Calculated properties

In3BN4 in Imm2 / PET-OMat-S (machine-learned potential) / frequency of the lowest Γ-point optical mode (negative values denote imaginary frequencies) -545.1 cm⁻¹
Ta3CrAl2C2 in P3m1, no. 156 / DFT-r2SCAN / near-Fermi-level density of states (DOS, window half-width ≈ 0.2 eV) 0.365 states/eV per atom
Sc2InTe in P6_3/mmc, no. 194 / PET-OMat-S (machine-learned potential) / frequency of the lowest Γ-point optical mode (negative values denote imaginary frequencies) 56.64 cm⁻¹
CsSrSb in P6_3/mmc, no. 194 / DFT (LDA) (remark: without LO-TO splitting) / ω_max(Γ) 116 cm⁻¹
Y6WSe12 in R-3, no. 148 / MGGAC / calculated minimum direct band gap 0.678 eV
In2CoNiSb2 in R3m, no. 160 / BEEF-vdW / average volume per atom 20.7 Å³ per atom
C3H9In in P42/n, at 3 GPa / r2SCAN+D3(BJ) / frequency of the lowest Γ-point optical mode (negative values denote imaginary frequencies) -137.3 cm⁻¹
CAsF5N2OS2 in P2_1/c, no. 14 / SevenNet-0+D3(BJ) (machine-learned potential) / average volume per atom 14.1 Å³ per atom; vs lab value: volume 14.87 Å³/atom (diffraction)
LiNbRhIn in F-43m, no. 216 / DFT-PBEsol / harmonic mean of the directional hole effective masses 0.284 m_e / VRH shear modulus G 71.23 GPa / E_Hill 184.9 GPa / c11 215.0 GPa / c12 121.3 GPa
Co2Pt5Pd3Si5 in R3m, no. 160 / DFT-r2SCAN / mass per unit volume 11.09 g cm⁻³ / mean nearest-neighbor separation 2.397 angstrom / lattice parameter along the a axis 3.505 angstrom / length of lattice vector c 65.56 angstrom / mean Pd-site bond distance (CN = 8) 2.731 angstrom
CaNi3CuB in P6/mmm, no. 191 / DFT-r2SCAN / near-Fermi-level density of states (DOS, window half-width ≈ 0.4 eV) 0.358 states/eV per atom
Zr3NbCN3 in P4/mmm, no. 123 / DFT-r2SCAN / E_form -1.57 eV per atom
CO2 in Pbcn / DFT-HSE06 / calculated VBM–CBM gap 8.47 eV
YPt2Ge2 in P4/nmm / DFT (LDA) (remark: doubtful: it includes the strain energy of another functional's geometry) / E_form -0.92 eV per atom
KScTe2 in R-3m / HSE12 / calculated minimum direct band gap 2.563 eV / harmonic mean of the directional hole effective masses 0.305 m_e
ordered MoS0.5Te1.5 in P3m1, no. 156, ordered, space group P3m1, 22% unlike pairs / rev-vdW-DF2 / lattice parameter along the a axis 3.442 angstrom / length of lattice vector c 13.66 angstrom / mass per unit volume 7.189 g cm⁻³ / mean nearest-neighbor separation 2.632 angstrom